Within DFT (PBEsol), CaNiGe [P4/nmm] (remark: without LO-TO splitting) is found to have a highest Γ-point phonon frequency of 234 cm⁻¹.
ZnBr3 [C2] (on the lattice of CdBr3) was studied in DFT (r2SCAN) (remark: doubtful: it relaxed to a cell whose proportions differ from the given one's by over 8%; without LO-TO splitting), where its highest Γ-point phonon frequency equals 216 cm⁻¹.
tetragonal ordered InP₀.₆As₀.₄ [I4̄m2] was studied in PET-OMAD-S (machine-learned potential) (remark: without LO-TO splitting), where its highest Γ-point phonon frequency equals 318 cm⁻¹.
cubic Ti₂PdAg [Fm3̄m] was studied in DFT (PBEsol) (remark: without LO-TO splitting), where its highest Γ-point phonon frequency equals 206 cm⁻¹.
Within MACE-MPA-0 (machine-learned potential), hexagonal iron(II) sulfide [P6₃/mmc] (remark: without LO-TO splitting) is found to have a highest Γ-point phonon frequency of 273 cm⁻¹.
Within PET-MAD-S 1.6 (machine-learned potential), tetragonal CaScTaIr₂ [I4̄m2] (remark: without LO-TO splitting) is found to have a highest Γ-point phonon frequency of 272 cm⁻¹.
Within DFT (PBEsol), monoclinic Be₂Zn₂SeTe₃ [Cm] (remark: without LO-TO splitting) is found to have a highest Γ-point phonon frequency of 499 cm⁻¹.
orthorhombic SnPbSeTe [Pmc2₁] was studied in rVV10 (remark: without LO-TO splitting), where its highest Γ-point phonon frequency equals 167 cm⁻¹.
tetragonal VNb₂ [I4/mmm] was studied in PET-OMAD-S (machine-learned potential) (remark: without LO-TO splitting), where its highest Γ-point phonon frequency equals 186 cm⁻¹.
zinc blende indium nitride (-0.8% (001) biaxial strain) was studied in GFN1-xTB (tight binding) (remark: without LO-TO splitting), where its highest Γ-point phonon frequency equals 428 cm⁻¹. As measured, InN (F-43m) has a highest zone-centre phonon of 457 cm⁻¹ (film, Raman scattering).
Within DFT (PBEsol), cubic Ag₇Al [Fm3̄m] (remark: without LO-TO splitting) is found to have a highest Γ-point phonon frequency of 198 cm⁻¹.
YAuZn2Ga [I-4m2] was studied in SevenNet-l3i5 (machine-learned potential) (remark: without LO-TO splitting), where its highest Γ-point phonon frequency equals 235 cm⁻¹.